DFT results

[r²SCAN] SbGaO3 in Cm: formation enthalpy = -1.71 eV/atom
[r²SCAN] Lu5LaN6 in C2/m: mean atomic volume = 14.2 A^3/atom
[LDA] Ru2MoNb3 in P4/mmm, -1% biaxial strain in the (001) plane: calculated energy band gap = 0.00 eV
[vdW-DF-cx] IrI3 in R-3: formation enthalpy = -0.52 eV/atom
[PET-OMAD-S (machine-learned potential)] Ga4ScY3 in Im-3m: mean atomic volume = 21.1 A^3/atom
[HSE06] ReRa2NaO6 in Fm-3m: calculated energy band gap = 3.25 eV
[MACE-MPA-0+D3(BJ) (machine-learned potential)] Mg4MnCd3S4Te4 in Cm, +1.5% uniaxial strain along [010]: strain energy per atom = 0.827 meV atom⁻¹, σ_uniaxial (tensile > 0) = 0.625 GPa
[GGA-PBEsol] C13H11Br2N2Sb in Cm, +1% biaxial strain in the (001) plane: mean atomic volume = 13.3 A^3/atom [experimental value: unstrained C13H11Br2N2Sb (Cm): volume = 12.23 Å³/atom (120 K, diffraction)]